{"compound": "CuScO2", "space_group": "R-3m", "system": "on the lattice of CuGaO2", "method": "BLYP", "modulus of rigidity (Hill average) [GPa]": 42.72, "modulus of elasticity (Hill average) [GPa]": 119.3, "C11 [GPa]": 269.7, "C12 [GPa]": 113.4, "C13 [GPa]": 136.7}
{"compound": "Ti3InN", "space_group": "Pm-3m", "method": "PET-OMAD-S (machine-learned potential)", "modulus of rigidity (Hill average) [GPa]": 46.26, "modulus of elasticity (Hill average) [GPa]": 125.6, "C11 [GPa]": 205.8, "C12 [GPa]": 117.5, "C44 [GPa]": 47.73, "ν (Hill average)": 0.357}
{"compound": "zhangpeishanite (BaFCl)", "system": "at p = 6 GPa", "method": "PET-OMAD-S (machine-learned potential)", "modulus of rigidity (Hill average) [GPa]": 24.15, "modulus of elasticity (Hill average) [GPa]": 65.37, "C11 [GPa]": 104.6, "C12 [GPa]": 55.50, "C13 [GPa]": 62.40, "C33 [GPa]": 100.8, "experiment": "BaFCl (P4/nmm) at ambient pressure: C11 71.9 GPa (sound velocities), C12 28.2 GPa (sound velocities), C13 31.9 GPa (sound velocities), C33 65.6 GPa (sound velocities)"}
{"compound": "ZnHgSe2", "space_group": "P3m1", "method": "PET-OMat-S (machine-learned potential)", "modulus of rigidity (Hill average) [GPa]": 18.73, "modulus of elasticity (Hill average) [GPa]": 49.64, "C11 [GPa]": 70.01, "C12 [GPa]": 36.72, "C13 [GPa]": 30.73, "C33 [GPa]": 91.48}
{"compound": "AgI (silver iodide)", "space_group": "F-43m", "method": "PET-OMAD-S (machine-learned potential)", "modulus of rigidity (Hill average) [GPa]": 4.70, "modulus of elasticity (Hill average) [GPa]": 13.45, "C11 [GPa]": 35.37, "C12 [GPa]": 30.66, "C44 [GPa]": 7.44, "ν (Hill average)": 0.430, "experiment": "AgI (β, P63mc): shear modulus 4.4 GPa, Young's modulus 12 GPa, Poisson's ratio 0.4"}
{"compound": "Hf3Be", "space_group": "P6_3/mmc", "method": "PET-OMAD-S (machine-learned potential)", "modulus of rigidity (Hill average) [GPa]": 36.22, "modulus of elasticity (Hill average) [GPa]": 96.86, "C11 [GPa]": 143.3, "C12 [GPa]": 87.58, "C13 [GPa]": 71.70, "C33 [GPa]": 144.9}
{"compound": "Mo3TiN4", "space_group": "Pm-3m", "method": "PET-OMat-S (machine-learned potential)", "modulus of rigidity (Hill average) [GPa]": 62.70, "modulus of elasticity (Hill average) [GPa]": 174.2, "C11 [GPa]": 503.4, "C12 [GPa]": 141.7, "C44 [GPa]": 24.96, "ν (Hill average)": 0.389}
{"compound": "CaZn2As2", "space_group": "P-3m1", "method": "GGA-PBEsol", "modulus of rigidity (Hill average) [GPa]": 35.24, "modulus of elasticity (Hill average) [GPa]": 89.38, "C11 [GPa]": 133.0, "C12 [GPa]": 39.54, "C13 [GPa]": 31.48}
{"compound": "rock-salt potassium fluoride", "method": "GGA-PBEsol", "modulus of rigidity (Hill average) [GPa]": 18.41, "modulus of elasticity (Hill average) [GPa]": 46.82, "C11 [GPa]": 72.70, "C12 [GPa]": 15.00, "C44 [GPa]": 13.51, "ν (Hill average)": 0.272, "experiment": "shear modulus 16 GPa, Young's modulus 41 GPa, C11 65.6 GPa (NaCl structure, single crystal, 298 K, adiabatic, ultrasonic), C12 14.6 GPa (NaCl structure, single crystal, 298 K, adiabatic, ultrasonic), C44 12.5 GPa (rocksalt), Poisson's ratio 0.283 (rock salt, 300 K, Hill average of single-crystal constants, ultrasonic pulse)"}
{"compound": "NbAs (niobium arsenide)", "space_group": "P-6m2", "method": "PET-OMAD-S (machine-learned potential)", "modulus of rigidity (Hill average) [GPa]": 86.97, "modulus of elasticity (Hill average) [GPa]": 219.1, "C11 [GPa]": 203.5, "C12 [GPa]": 87.63, "C13 [GPa]": 132.8, "C33 [GPa]": 318.3}
{"compound": "Al2PSb", "space_group": "P-4m2", "system": "+2% uniaxial strain along [100]", "method": "GGA-PBEsol", "modulus of rigidity (Hill average) [GPa]": 35.83, "modulus of elasticity (Hill average) [GPa]": 90.72, "E(ε) − E(0) [meV atom⁻¹]": 2.883, "uniaxial stress (tension positive) [GPa]": 1.873, "ν (Hill average)": 0.266}
{"compound": "zinc-blende beryllium selenide", "space_group": "F-43m", "method": "GGA-PBEsol", "modulus of rigidity (Hill average) [GPa]": 53.69, "modulus of elasticity (Hill average) [GPa]": 131.5, "C11 [GPa]": 131.2, "C12 [GPa]": 53.92, "C44 [GPa]": 66.93, "max. Γ phonon freq. (computed cell) [cm-1]": 610.9}
{"compound": "Ag2CuAl", "space_group": "P3m1", "method": "EAM (force field)", "modulus of rigidity (Hill average) [GPa]": 31.67, "modulus of elasticity (Hill average) [GPa]": 86.42, "C11 [GPa]": 164.2, "C12 [GPa]": 97.02, "C13 [GPa]": 71.62, "C33 [GPa]": 152.3}
{"compound": "CdMg2Bi2", "space_group": "P-3m1", "method": "PET-MAD-S 1.6 (machine-learned potential)", "modulus of rigidity (Hill average) [GPa]": 6.87, "modulus of elasticity (Hill average) [GPa]": 19.55, "C11 [GPa]": 58.88, "C12 [GPa]": 43.56, "C13 [GPa]": 26.26, "C33 [GPa]": 69.67}
{"compound": "GaAlN2", "space_group": "R-3m", "method": "GGA-PBEsol", "modulus of rigidity (Hill average) [GPa]": 177.7, "modulus of elasticity (Hill average) [GPa]": 430.2, "C11 [GPa]": 544.2, "C12 [GPa]": 122.1, "C13 [GPa]": 77.40}
{"compound": "α-titanium", "space_group": "P6_3/mmc", "method": "PET-OMAD-S (machine-learned potential)", "modulus of rigidity (Hill average) [GPa]": 47.71, "modulus of elasticity (Hill average) [GPa]": 124.9, "C11 [GPa]": 174.6, "C12 [GPa]": 79.08, "C13 [GPa]": 69.01, "C33 [GPa]": 195.7, "experiment": "shear modulus 43.8 GPa (293 K), Young's modulus 103 GPa (298 K, wire), C11 162.4 GPa (α, hexagonal close-packed, single crystal, 298 K, adiabatic), C12 90 GPa (experimental value quoted from Landolt-Börnstein), C13 68 GPa (hcp, 4 K), C33 180.7 GPa (single crystal, 300 K)"}
{"compound": "rock-salt sodium chloride", "space_group": "Fm-3m", "method": "GGA-PBEsol", "modulus of rigidity (Hill average) [GPa]": 15.26, "modulus of elasticity (Hill average) [GPa]": 38.28, "C11 [GPa]": 55.22, "C12 [GPa]": 11.33, "C44 [GPa]": 11.92, "ν (Hill average)": 0.254, "experiment": "shear modulus 14.7 GPa (295 K, Voigt-Reuss-Hill average of measured elastic constants), Young's modulus 39.98 GPa (single crystal), C11 49 GPa (rock salt), C12 11.23 GPa (4.2 K), C44 12.7 GPa (rock-salt, single crystal, bending and twisting rods), Poisson's ratio 0.255 (isotropic average of measured elastic constants)"}
{"compound": "TiMoGe", "space_group": "P3m1", "method": "PET-OMat-S (machine-learned potential)", "modulus of rigidity (Hill average) [GPa]": 27.46, "modulus of elasticity (Hill average) [GPa]": 76.56, "C11 [GPa]": 172.1, "C12 [GPa]": 87.76, "C13 [GPa]": 89.75, "C33 [GPa]": 211.3}
{"compound": "AlCu", "space_group": "R-3m", "method": "PET-OMAD-S (machine-learned potential)", "modulus of rigidity (Hill average) [GPa]": 55.36, "modulus of elasticity (Hill average) [GPa]": 143.9, "C11 [GPa]": 195.6, "C12 [GPa]": 111.6, "C13 [GPa]": 39.59, "C33 [GPa]": 308.1, "experiment": "AlCu (C2/m): Young's modulus 155 GPa"}
{"compound": "SnSi3", "space_group": "P3m1", "system": "-1% (0001) biaxial strain", "method": "GGA-PBEsol", "modulus of rigidity (Hill average) [GPa]": 39.48, "modulus of elasticity (Hill average) [GPa]": 101.5, "C11 [GPa]": 131.5, "C12 [GPa]": 63.01, "C13 [GPa]": 36.64, "C33 [GPa]": 173.7}
{"compound": "half-Heusler titanium cobalt antimonide", "method": "PET-OMAD-S (machine-learned potential)", "modulus of rigidity (Hill average) [GPa]": 71.84, "modulus of elasticity (Hill average) [GPa]": 186.0, "C11 [GPa]": 265.6, "C12 [GPa]": 93.59, "C44 [GPa]": 63.69, "ν (Hill average)": 0.295, "experiment": "Young's modulus 196 GPa (half-Heusler, polycrystal, spark plasma sintered, PEM)"}
{"compound": "TiTaWAl5", "space_group": "P4/mmm", "method": "PET-OMAD-S (machine-learned potential)", "modulus of rigidity (Hill average) [GPa]": 70.41, "modulus of elasticity (Hill average) [GPa]": 179.2, "C11 [GPa]": 191.3, "C12 [GPa]": 134.9, "C13 [GPa]": 84.06, "C33 [GPa]": 196.3}
{"compound": "B1 rubidium bromide", "method": "GGA-PBE", "modulus of rigidity (Hill average) [GPa]": 6.35, "modulus of elasticity (Hill average) [GPa]": 16.18, "C11 [GPa]": 27.27, "C12 [GPa]": 4.31, "C44 [GPa]": 4.17, "max. Γ phonon freq. (computed cell) [cm-1]": 81.98, "experiment": "shear modulus 6.5 GPa (298 K, Hill average of single-crystal elastic constants, ultrasonic), Young's modulus 16.71 GPa (NaCl structure, polycrystal, 298 K, Voigt-Reuss-Hill average of single-crystal constants, from single-crystal elastic constants), C11 32.57 GPa (single crystal, 260 K), C12 4.74 GPa (NaCl structure, single crystal, 4.2 K, adiabatic), C44 3.9 GPa (rock-salt, single crystal, 300 K)"}
{"compound": "YAlN2", "space_group": "P3m1", "system": "+3% (0001) biaxial strain", "method": "GGA-PBEsol", "modulus of rigidity (Hill average) [GPa]": 43.13, "modulus of elasticity (Hill average) [GPa]": 116.1, "C11 [GPa]": 180.0, "C12 [GPa]": 93.99, "C13 [GPa]": 106.6}
{"compound": "Hf3MoN4", "space_group": "P-6m2", "method": "SevenNet-0 (machine-learned potential)", "modulus of rigidity (Hill average) [GPa]": 83.23, "modulus of elasticity (Hill average) [GPa]": 225.9, "C11 [GPa]": 340.2, "C12 [GPa]": 195.5, "C13 [GPa]": 213.6, "C33 [GPa]": 487.7}
{"compound": "B1 rubidium chloride", "method": "GGA-PBEsol", "modulus of rigidity (Hill average) [GPa]": 8.41, "modulus of elasticity (Hill average) [GPa]": 21.60, "C11 [GPa]": 39.31, "C12 [GPa]": 5.39, "C44 [GPa]": 5.04, "max. Γ phonon freq. (computed cell) [cm-1]": 123.8, "experiment": "shear modulus 7.5 GPa (cubic, 293 K, polycrystal average from single-crystal data), Young's modulus 19 GPa (polycrystal, 298 K), C11 36.45 GPa (rock salt, single crystal), C12 6.2 GPa (rock salt, single crystal), C44 4.75 GPa (single crystal, 222 K)"}
{"compound": "Li8Se3S", "space_group": "Pm-3m", "method": "PET-OMat-S (machine-learned potential)", "modulus of rigidity (Hill average) [GPa]": 25.13, "modulus of elasticity (Hill average) [GPa]": 60.18, "max. Γ phonon freq. (computed cell) [cm-1]": 456.9, "mixing energy relative to Li2S and Li2Se in the Fm-3m structure [meV atom⁻¹]": 4.910, "ν (Hill average)": 0.197, "polycrystalline longitudinal sound velocity [km s⁻¹]": 5.077}
{"compound": "GaAlP2", "space_group": "P-4m2", "method": "GGA-PBEsol", "modulus of rigidity (Hill average) [GPa]": 49.16, "modulus of elasticity (Hill average) [GPa]": 123.9, "C11 [GPa]": 161.4, "C12 [GPa]": 34.13, "C13 [GPa]": 63.59}
{"compound": "LiAsO3", "space_group": "R-3c", "method": "SevenNet-l3i5+D3(BJ) (machine-learned potential)", "modulus of rigidity (Hill average) [GPa]": 23.74, "modulus of elasticity (Hill average) [GPa]": 60.41, "C11 [GPa]": 113.5, "C12 [GPa]": 52.57, "C13 [GPa]": 2.60, "C33 [GPa]": 78.34}
{"compound": "LaRhGa3", "space_group": "I4mm", "method": "PET-OMat-S (machine-learned potential)", "modulus of rigidity (Hill average) [GPa]": 23.29, "modulus of elasticity (Hill average) [GPa]": 63.53, "C11 [GPa]": 110.3, "C12 [GPa]": 45.37, "C13 [GPa]": 69.23, "C33 [GPa]": 123.3}
{"compound": "NaCl-type lanthanum monoselenide", "method": "PET-OMAD-S (machine-learned potential)", "modulus of rigidity (Hill average) [GPa]": 18.89, "modulus of elasticity (Hill average) [GPa]": 52.79, "C11 [GPa]": 181.2, "C12 [GPa]": 37.68, "C44 [GPa]": 4.12, "ν (Hill average)": 0.397}
{"compound": "rock-salt cesium chloride", "space_group": "Fm-3m", "method": "DFT-LDA", "modulus of rigidity (Hill average) [GPa]": 7.49, "modulus of elasticity (Hill average) [GPa]": 19.93, "C11 [GPa]": 47.11, "C12 [GPa]": 5.83, "C44 [GPa]": 3.19, "max. Γ phonon freq. (computed cell) [cm-1]": 120.3, "experiment": "CsCl (CsCl structure, Pm-3m): Young's modulus 25.17 GPa (polycrystal, 298 K, Voigt-Reuss-Hill average of single-crystal constants, from single-crystal elastic constants); CsCl (CsCl type, Pm-3m): shear modulus 10.03 GPa (298 K, Hill average from single-crystal constants, ultrasonic pulse)"}